Computed values

Task: estimate the r2SCAN+rVV10 result for Ti2VMo2 (space group R-3m).
Answer: shear modulus G 51 GPa and elastic modulus 140 GPa

Q: What does r2SCAN+rVV10 give for Hf3Zn5 (space group Cmmm, orthorhombic)?
A: The shear modulus G is 37 GPa and the elastic modulus is 101 GPa.

Task: estimate the r2SCAN result for Fe8Co2Ge (space group C2/m, monoclinic).
Answer: shear modulus G 76 GPa and elastic modulus 198 GPa

Q: What does r2SCAN give for MnFeGe (space group P-3m1)?
A: The shear modulus G is 56 GPa and the elastic modulus is 141 GPa.

Q: What does r2SCAN give for L21 MgNi2Sn?
A: The shear modulus G is 55 GPa and the elastic modulus is 145 GPa.

Q: What does r2SCAN+rVV10 give for Sr3GeO (space group Pnma, orthorhombic)?
A: The shear modulus G is 37 GPa and the elastic modulus is 89 GPa.

Task: estimate the r2SCAN result for Li2Ni5O9 (space group P1, triclinic).
Answer: shear modulus G 65 GPa and elastic modulus 164 GPa

Q: What does r2SCAN give for CrNbO4 (space group C2/m, monoclinic)?
A: The shear modulus G is 73 GPa and the elastic modulus is 193 GPa.
Measurements on CrNbO4 (alloy, P42/mnm) find a shear modulus of 100 GPa and a Young's modulus of 253 GPa.

Task: estimate the r2SCAN result for palmierite-type Ba3Nb2O8 (space group R-3m).
Answer: shear modulus G 27 GPa and elastic modulus 73 GPa

Q: What does r2SCAN give for HgBeS2 (space group I-42d, tetragonal)?
A: The shear modulus G is 35 GPa and the elastic modulus is 91 GPa.

Q: What does r2SCAN give for BaCu2Al3 (space group Cmcm, orthorhombic)?
A: The shear modulus G is 54 GPa and the elastic modulus is 131 GPa.

Q: What does r2SCAN give for LaPd6Cu6 (space group Immm, orthorhombic)?
A: The shear modulus G is 52 GPa and the elastic modulus is 139 GPa.

Q: What does r2SCAN+U give for Li2NiMnTi2O8 (space group C2/m, monoclinic)?
A: The shear modulus G is 71 GPa and the elastic modulus is 181 GPa.

Task: estimate the r2SCAN result for NaPt5Be4 (space group P4/mmm, tetragonal).
Answer: shear modulus G 72 GPa and elastic modulus 187 GPa

Task: estimate the r2SCAN result for Cu4(SO4)Te (space group P2_13, cubic).
Answer: shear modulus G 20 GPa and elastic modulus 54 GPa

Q: What does r2SCAN give for ScTi2N2 (space group R-3m, rhombohedral)?
A: The shear modulus G is 103 GPa and the elastic modulus is 261 GPa.